- MnP-type NiSi (Pnma), -1.6% biaxial strain in the (001) plane: PET-OMat-S (machine-learned potential) (remark: doubtful: it relaxed to a cell whose proportions differ from the given one's by over 8%) volume 11.9 Å³ per atom [experiment: unstrained NiSi (Pnma): volume = 12.10 Å³/atom (diffraction)]
- trigonal FeCoNi (P3m1, no. 156), uniaxially strained by -2% along [0001]: MEAM (force field) volume 11.2 Å³ per atom
- SnGeSi6 (Amm2), +1.6% uniaxial strain along [010]: PET-MAD-S 1.6 (machine-learned potential) volume 22.3 Å³ per atom
- WMo3Si8 (C2/m), +1.6% biaxial strain in the (001) plane: DFT (PBEsol) volume 13.6 Å³ per atom
- orthorhombic Mn$_3$Fe$_5$ (Cmm2, no. 35), pressurized to 12 GPa: DFT (PBEsol) volume 10.2 Å³ per atom
- trigonal Ti$_3$W$_3$Al$_2$C$_4$ (P3m1, no. 156): optB86b-vdW volume 12.2 Å³ per atom
- tetragonal GeSc$_2$Se$_2$Te$_2$ (I$\bar{4}$m2, no. 119): DFT (PBE) volume 26.9 Å³ per atom
- hexagonal-diamond Ge (P6$_3$/mmc, no. 194): r2SCAN meta-GGA volume 22.9 Å³ per atom [experiment: Ge (Fd-3m): volume = 22.64 Å³/atom (298 K, diffraction)]
- trigonal HfZrS$_4$ (P$\bar{3}$m1, no. 164), (0001) in-plane biaxial strain of -1.6%: DFT-LDA volume 20.4 Å³ per atom
- half-Heusler HfNiSi, pressurized to 16 GPa: MACE-MPA-0 (machine-learned potential) volume 14.8 Å³ per atom
- hexagonal In$_2$GaAlSe$_6$ (P$\bar{6}$m2, no. 187), pressurized to 0.5 GPa: PET-MAD-S 1.6+D3(BJ) (machine-learned potential) volume 24.0 Å³ per atom
- trigonal TiHf$_2$C$_2$N (P3m1, no. 156): MACE-MPA-0 (machine-learned potential) volume 11.6 Å³ per atom
- MgCdSe2 (R3m): vdW-DF-C09 volume 27.2 Å³ per atom
- monoclinic MgGeN$_2$ (P2$_1$/c, no. 14), (010) in-plane biaxial strain of +1%: DFT (PBEsol) volume 12.6 Å³ per atom
- 8H-ZnS, uniaxially strained by +4.5% along [0001]: Stillinger-Weber (force field) volume 20.1 Å³ per atom [experiment: unstrained ZnS (8-layer polytype, P63mc): volume = 19.71 Å³/atom (diffraction)]
- V3Co4NiSi4 (Pm), -0.8% biaxial strain in the (001) plane: DFT (PBE) volume 11.8 Å³ per atom
- tetragonal Pb$_2$ZrHfO$_6$ (P4mm, no. 99), (001) in-plane biaxial strain of -0.5%: MACE-MPA-0 (machine-learned potential) volume 14.8 Å³ per atom
- trigonal GeSiC$_2$ (P3m1, no. 156), P3m1 configuration, 12% heteroatomic pairs: GFN1-xTB (tight binding) volume 11.8 Å³ per atom
- rhombohedral ZnAuAlO$_4$ (R3m, no. 160): SevenNet-l3i5 (machine-learned potential) volume 11.7 Å³ per atom
- wurtzite SiC, pressurized to 15 GPa: optB88-vdW volume 10.1 Å³ per atom [experiment: SiC (P63mc) at ambient pressure: volume = 10.34 Å³/atom (diffraction)]
- trigonal Sc$_3$InGa$_2$N$_6$ (P3m1, no. 156): DFT (PBEsol) volume 13.4 Å³ per atom
- monoclinic ZrTi$_3$Si$_4$ (Pm, no. 6), pressurized to 2 GPa: PET-MAD-S 1.6 (machine-learned potential) volume 15.4 Å³ per atom
- anatase TiO$_2$: PET-MAD-S 1.6+D3(BJ) (machine-learned potential) volume 11.2 Å³ per atom [experiment: volume = 11.36 Å³/atom (diffraction)]
- tetragonal Hf$_2$ZrTiO$_8$ (P$\bar{4}$2m, no. 111), (001) in-plane biaxial strain of -4.5%: SevenNet-l3i5 (machine-learned potential) volume 10.4 Å³ per atom
- tetragonal La$_3$Ti$_2$RuO$_9$ (P4/mmm, no. 123): MACE-MPA-0 (machine-learned potential) volume 12.5 Å³ per atom
- tetragonal HfW$_2$GeO$_8$ (P4/mmm, no. 123): SevenNet-l3i5 (machine-learned potential) volume 10.5 Å³ per atom
- tetragonal PtCoAl$_2$ (P4/mmm, no. 123): DFT (PBE) volume 13.2 Å³ per atom
- cubic Ba$_2$NiSbO$_6$ (Fm$\bar{3}$m, no. 225): PBE+U volume 14.1 Å³ per atom
- In2AlP2Sb (Imm2): PET-OMAD-S (machine-learned potential) volume 26.4 Å³ per atom
- tetragonal Sc$_2$Ni$_2$Sn (P4/mbm, no. 127): DFT (PBE) volume 17.1 Å³ per atom [experiment: volume = 17.00 Å³/atom (diffraction)]
- tetragonal ScGaN$_2$ (P4/mmm, no. 123), (100) in-plane biaxial strain of -0.5%: PET-OMAD-S (machine-learned potential) volume 10.4 Å³ per atom
- tetragonal LaMn$_2$Si$_2$ (I4/mmm, no. 139), (001) in-plane biaxial strain of -1.5%: DFT (PBEsol) volume 16.3 Å³ per atom [experiment: unstrained LaMn2Si2 (I4/mmm): volume = 17.96 Å³/atom (diffraction)]